rock-salt scandium monoarsenide (Fm-3m, No. 225) was studied in HSE06, where its calculated electronic band gap equals 0.00 eV. Measurements on ScAs (Fm-3m) find a band gap of 0 eV (metallic, no gap).